Simulation summary

Calculations on ordered InP₀.₅Sb₀.₅ (No. 156) with revTPSS yield an E_form of -0.04 eV atom⁻¹.
Calculations on ZrHfSi₂O₈ (No. 119) ((001) plane strained biaxially by +1.5%) with MACE-MPA-0 (machine-learned potential) (remark: without LO-TO splitting) yield a highest Γ-point phonon frequency of 944 1/cm. Experimentally, unstrained ZrHfSi2O8 (alloy, I41/amd) has a highest zone-centre phonon of 1014 cm⁻¹ (Raman spectroscopy).
With PET-OMat-S (machine-learned potential), we obtain for InScYN₃ (No. 156) ((101̄0) plane strained biaxially by -0.8%) a cell volume per atom of 12.9 Å³ per atom.
Calculations on PbZrBa₂O₆ (No. 123) with HSE06@PBE yield a computed bandgap of 1.48 eV.
With MACE-MPA-0 (machine-learned potential), we obtain for Co4B3 (C2/c) (+1.5% biaxial strain in the (100) plane) an E_strain of 5.409 meV atom⁻¹ and a direction-averaged in-plane stress σ_ip (positive for tension) of 6.680 GPa.
With GGA-PBEsol, we obtain for ordered Na₀.₅Li₀.₅H (No. 123) ((001) plane strained biaxially by -1%) a unit-cell parameter a of 3.125 Å, a c of 4.467 Å, a mass density of 1.216 g/cm^3, a mean distance to the closest neighbouring atom of 2.210 Å, a shortest H–neighbor distance in the first coordination shell of 2.210 Å and a largest H–ligand distance in the first coordination shell of 2.233 Å.
With GGA-PBEsol, we obtain for AuIn4 (C2/m) (+2% biaxial strain in the (100) plane, other dimensions held) a mean distance to the closest neighbouring atom of 2.957 Å, a shortest Au–neighbor distance in the first coordination shell of 2.815 Å and a largest Au–ligand distance in the first coordination shell of 2.825 Å.
With PET-MAD-S 1.6 (machine-learned potential), we obtain for InBNSb (P3m1) (+2.4% biaxial strain in the (0001) plane, other dimensions held) a lowest optical-branch frequency at the BZ center (negative for an imaginary mode) of 71.31 1/cm.
With PW91, we obtain for Pb₂Fe₃La (No. 191) (at 3 gigapascals) an electronic DOS in a window of about ±0.2 eV centered on the Fermi energy of 1.090 states/eV per atom, a spin polarization near E_F of -19.39 % and a maximum spin magnetic moment on a single atom of 2.193 μ_B.
With PET-OMAD-S (machine-learned potential), we obtain for TiZrHf₂N₄ (No. 10) ((001) plane strained biaxially by -1%) a cell volume per atom of 10.9 Å³ per atom.
With MACE-MPA-0 (machine-learned potential), we obtain for Pd2Ir2GeSi (P-6m2) a cell volume per atom of 14.2 Å³ per atom.
With revTPSS, we obtain for a sheet of WMoTe4 (-1.2% biaxial strain in its plane) a computed bandgap of 1.23 eV.
Calculations on ordered WS₁.₂₅Se₀.₇₅ (No. 6) ((001) plane strained biaxially by +3%) with DFT-LDA yield an effective mass of electrons of 0.42 m₀.
Calculations on Cu₂NiCo₃ (No. 8) with GGA-PBEsol yield an electronic DOS in a window of about ±0.2 eV centered on the Fermi energy of 1.009 states/eV per atom, a spin polarization near E_F of -66.34 % and a maximum spin magnetic moment on a single atom of 1.692 μ_B.
With GFN1-xTB (tight binding), we obtain for Mo₃LiS₆ (No. 164) (at 1.5 gigapascals) an electronic DOS in a window of about ±0.2 eV centered on the Fermi energy of 0.649 states/eV per atom.
With PBE+D3(BJ), we obtain for In₃Sb₃SeTe₈ (No. 8) (under biaxial strain of +1.6% in the (001) plane, other dimensions fixed) a mean distance to the closest neighbouring atom of 2.948 Å, a shortest Se–neighbor distance in the first coordination shell of 2.729 Å and a largest Se–ligand distance in the first coordination shell of 2.774 Å.
With HSE06@PBE, we obtain for BiI₃ (No. 147) ((0001) plane strained biaxially by +1.2%) a computed bandgap of 3.05 eV. When unstrained BiI3 (R-3) is measured, the band gap is 1.67 eV.
Calculations on YNi4B (P6/mmm) (+3.6% biaxial strain in the (10-10) plane) with TPSS yield an electronic DOS in a window of about ±0.4 eV centered on the Fermi energy of 0.606 states/eV per atom.
Calculations on Si₂CrMo₂N₅ (No. 160) with PET-OMat-S (machine-learned potential) (remark: not the ground state; without LO-TO splitting) yield a highest Γ-point phonon frequency of 702 1/cm.
With PET-OMat-S (machine-learned potential), we obtain for ordered W₀.₅Mo₀.₅N (No. 164) (uniaxial [0001] strain of +1%) a cell volume per atom of 10.2 Å³ per atom.
With LAK, we obtain for ZrO₂ (No. 137) (uniaxial [001] strain of +0.5%) an effective mass of electrons of 0.87 m₀.
With r²SCAN, we obtain for Nb₆C₅N (No. 12) a cell volume per atom of 11.2 Å³ per atom.
With vdW-DF, we obtain for α-Ga₂O₃ a computed smallest valence-to-conduction band gap at the same k-point of 3.208 eV. In experiments on Ga2O3 (R-3c), the smallest direct gap is 5.3 eV (α (corundum)).
With GGA-PBE, we obtain for YSc3In3N7 (I4mm) (remark: doubtful: the gap is so narrow that the bands may be inverted) a hole eff. mass (directional harmonic avg.) of 0.367 m₀.